Computed values

[rev-vdW-DF2] epsilon-MoO3, sheet, 2 layers thick: hole effective mass (harmonic mean over directions) = 1.196 m_0
[PBE+D3(BJ)] TlBi2 in P6/mmm, No. 191, neutral Bi(Tl), periodic cell with 36 atoms: N(E) within ~0.4 eV of E_F = 0.485 states/eV per atom
[rVV10] Ge4Se3S in R3m, No. 160: incompressibility = 38 GPa
[GGA-PBE] beta-Nb2N, neutral V(N) (site 2 of 2), periodic cell with 27 atoms: average outward movement of the atoms coordinating the defect site = 0.015 Å, largest displacement of a host atom = 0.041 Å
[RPBE] Ti2Cl3Br3, sheet (remark: doubtful): WF = 4.97 eV
[vdW-DF-C09] MgZn3O4 (11-20) in P3m1, No. 156, 6.5 Å thick film (remark: doubtful: it includes the strain energy of another functional's geometry): surface energy σ = 1.49 J/m^2
[rigid-ion Morse (force field)] Ba3Zr2SnO9 in P-3m1, No. 164: v_t (polycrystal) = 3.884 km s⁻¹, θ_D^el = 526.6 K
[r2SCAN meta-GGA] Al2NP (11-20) in P3m1, No. 156, 8.7 Å thick film: calculated min. direct gap = 1.532 eV
[GGA-PBE] Ga3AsSb2 (11-20) in P3m1, No. 156, 6.4 Å thick film: average nearest-neighbor distance = 2.585 Å, film thickness (nucleus to nucleus) = 4.960 Å, minimum interatomic distance = 2.465 Å
[PBE0@PBE] NaNbO3 in R3c: calculated min. direct gap = 5.322 eV; vs expt.: NaNbO3 (Pbcm): smallest direct gap = 4.45 eV (295 K, spectroscopic ellipsometry)
[WC] α-Ti (11-20), 10.3 Å thick film (remark: doubtful: it includes the strain energy of another functional's geometry): surface energy σ = 2.08 J/m^2; vs expt.: Ti (P63/mmc): mean surface energy = 1.7 J/m²
[HSE06@PBE] MgZnO2 (010) in C2/m, No. 12, 7.6 Å thick film: electron affinity = 3.78 eV
[GGA-PBE] Rb2SeBr6 in I4/mmm, No. 139: volume per atom = 35.5 Å3/atom
[GGA-PBEsol] alpha-Pt2Si, Ir(Pt), 1/16 substitution (remark: doubtful): N(E) within ~0.4 eV of E_F = 0.331 states/eV per atom
[DFT-LDA] Mn3Fe3Sb2P in P-6, No. 174 (remark: doubtful: it includes the strain energy of another functional's geometry): ΔH_mix relative to MnFeP (P-62m) and MnFeSb (P-62m) = -8.504 meV atom⁻¹
[GGA-PBEsol] hexagonal VSi2 (0001), 10.5 Å thick film: average nearest-neighbor distance = 2.475 Å, film thickness (nucleus to nucleus) = 8.560 Å, minimum interatomic distance = 2.432 Å
[vdW-DF] Mo4S5Se3 in P3m1, No. 156, In(Mo) (site 1 of 4), 1/12 substitution (remark: doubtful: the moment doesn't fit the electron count, so bands are partly filled on this k-mesh): calculated energy separation between the highest filled and lowest empty states = 0.000 eV
[r2SCAN meta-GGA] Al4PSbAs2 in I-4, No. 82: calculated largest spacing between adjacent energy levels near the Fermi level = 1.393 eV, calculated energy separation between the highest filled and lowest empty states = 1.393 eV
[GGA-PBE] ZnGeN2 (11-20) in P3m1, No. 156, 4.8 Å thick film: electron affinity = 5.15 eV
[GGA-PBEsol] HfTiO4 in P21/m, No. 11, N(O) (site 1 of 4), 1/16 substitution: total magnetic moment per cell = 1 μ_B, largest local magnetic moment (spin contribution) = 0.535 μ_B
[GGA-PBEsol] In5P3Sb2 in R3m, No. 160: calculated energy separation between the highest filled and lowest empty states = 0.000 eV
[GGA-PBEsol] rock-salt SnSe, neutral Se(Sn), periodic cell with 32 atoms: average outward movement of the atoms coordinating the defect site = 0.055 Å, largest displacement of a host atom = 0.055 Å
[GGA-PBEsol] MgZn4O5 (100) in C2/m, No. 12, 4.3 Å thick film: calculated energy band gap = 0.00 eV; vs expt.: Mg0.2Zn0.8O (wurtzite, P63mc): band gap = 3.58 eV (film, 300 K, UV-Vis transmittance and reflectance)
[GGA-PBE] trigonal LiNbO3: calculated energy band gap = 3.49 eV; vs expt.: band gap = 4.2 eV (trigonal, single crystal)